First-principles data

CdTeMoO6 in P-421m, sheet, 1 layer | r²SCAN+D3(BJ) | electron affinity: 4.7 eV
orthorhombic Pt2GeSi (100) surface in Pmn2_1, t_film = 9.1 Å | AM05 | calculated band gap: 0.0 eV
monoclinic W2MoSiGe5 (001) surface in C2, t_film = 20.2 Å | revTPSS (remark: doubtful: it includes the strain energy of another functional's geometry) | surface energy: 1.5 J/m2
monoclinic Fe9CoPt2 in P2/m, V(Pt)^{×}, relative to the pure elements, supercell of 24 atoms | DFT (r2SCAN) | defect formation energy: 2.3 eV
trigonal ScAlSe3 in P3m1, Pb(Al), 1/7 substitution | PET-OMat-S+D3(BJ) (machine-learned potential) | substitution energy: 1.8 eV
orthorhombic lanthanum scandium oxide (001) surface, t_film = 8.5 Å | DFT-PBEsol | surface energy: 1.2 J/m2
monoclinic Ga4AlAs5 in Cm | vdW-DF | mean electron mass: 0.03 m_e
orthorhombic MoReS3Se in Pmn2_1, 2D slab, 2 monolayers | PBE+D3(BJ) (remark: doubtful) | work function: 4.1 eV
anatase-type tin(IV) oxide, Ti(Sn), 1/10 substitution | revTPSS (remark: doubtful: it includes the strain energy of another functional's geometry) | substitution energy: -3.6 eV
monoclinic AlVSe2S2 in Pm, 2D slab, 1-layer | PBE+D3(BJ) | cleavage energy: 0.5 J/m2
orthorhombic MgTiN2 (001) surface in Pnma, t_film = 7.1 Å | DFT (r2SCAN) | ionization energy: 4.5 eV
orthorhombic Ti2GaAl in Cmmm, V(Ga)^{×}, relative to the pure elements, supercell of 32 atoms | PET-OMAD-S (machine-learned potential) | defect formation energy: 2.8 eV
CdCl2-type cadmium dibromide, Br(i)^{×}, cell size N_atoms = 36 | vdW-DF-cx | net spin moment of the cell: 1 μB | largest spin moment on one atom: 0.422 μB
theta-tantalum(III) nitride (11-20) surface in P-6m2, t_film = 5.9 Å | WC | density of states within about 0.2 eV of the Fermi level: 0.555 states/eV per atom
trigonal Mg3CdZn4O8 in P3m1 | MACE-MPA-0+D3(BJ) (machine-learned potential) | elastic constant C44: 33.25 GPa | highest zone-centre vibration of the computed cell: 560.8 cm⁻¹ | energy of mixing from CdZnO2 and MgZnO2 in the P3m1 structure: 1.157 meV/atom | Poisson's ratio (Hill average): 0.369 | longitudinal speed of sound in a polycrystal: 6.019 km/s | transverse speed of sound in a polycrystal: 2.746 km/s
tetragonal HfZrN2 (110) surface in P4/mmm, t_film = 9.0 Å | DFT-PBE | density of states within about 0.2 eV of the Fermi level: 0.381 states/eV per atom
tetragonal Co2P (dicobalt phosphide) in I4/mmm, V(Co)^{×}, biaxially strained by +1.5% in the (001) plane, supercell of 24 atoms, cobalt-rich | r²SCAN+rVV10 | defect formation energy: 1.4 eV
AlN (aluminium nitride) | DFT-PBE | volume: 11 Å³/atom; vs experiment: volume 10.43 Å³/atom (diffraction)
orthorhombic CoCuGe2 (100) surface in Pmn2_1, t_film = 3.5 Å | DFT-PBE | surface energy: 1.1 J/m2
orthorhombic MgZnSSe in Pmm2, As(Se), 1/8 substitution | DFT-PBE | substitution energy: 2.4 eV
β-trisilicon tetranitride (0001) surface, t_film = 7.3 Å | PBE+D3 | ionization energy: 5.8 eV
monoclinic CuMgS2 in C2/m | DFT-PBEsol | density of states within about 0.2 eV of the Fermi level: 0.416 states/eV per atom | mean Fermi velocity: 4.575 10⁵ m/s
GeSiO4 in Cmmm, (100) surface, 12.1 Å film | WC | electron affinity: 5.3 eV
hexagonal Ba2Ag2PBi in P-6m2 | DFT-PBEsol | volume: 29 Å³/atom
monoclinic LaYGeO5 in Pc, As(O) (site 4 of 10), 1/20 substitution | DFT (r2SCAN) | net spin moment of the cell: 1 μB | largest spin moment on one atom: 0.260 μB
monoclinic Al4SnO8 in C2/m, V(O)^{×} (next to 1 Al), relative to the pure elements, supercell of 26 atoms | MACE-MPA-0 (machine-learned potential) | defect formation energy: 5.4 eV
GaAlAs2 in P1, neutral As-on-Ga antisite (site 3 of 3), 24-atom cell | DFT (LDA) | mean outward shift of the defect site's first shell of neighbours: 0.119 Å | largest shift of a host atom: 0.153 Å
GaN (gallium mononitride), V(Ga)^{×}, cell size N_atoms = 36 | HSE06@PBE | calculated widest gap near the Fermi level: 1.081 eV | calculated gap between filled and empty levels: 0.479 eV | net spin moment of the cell: 2.979 μB | largest spin moment on one atom: 0.238 μB; vs experiment: undoped GaN (P63mc): band gap 3.4 eV (bulk)
phenacite-type trigermanium tetranitride (0001) surface, t_film = 4.6 Å | PBE0@PBE | ionization energy: 7.3 eV
AlSb (aluminium antimonide), (110) surface plane, t_film = 17.5 Å | DFT-PBEsol | ionization energy: 4.9 eV; vs experiment: ionisation energy 5.22 eV ((110) face)
rhombohedral Sn4GeS3Te2 in R3m | DFT-PBEsol | volume: 26 Å³/atom
Hf3ZrCN3 in R3m, (11-20) surface, 4.9 Å film | DFT (r2SCAN) (remark: doubtful: it includes the strain energy of another functional's geometry) | surface energy: 3.3 J/m2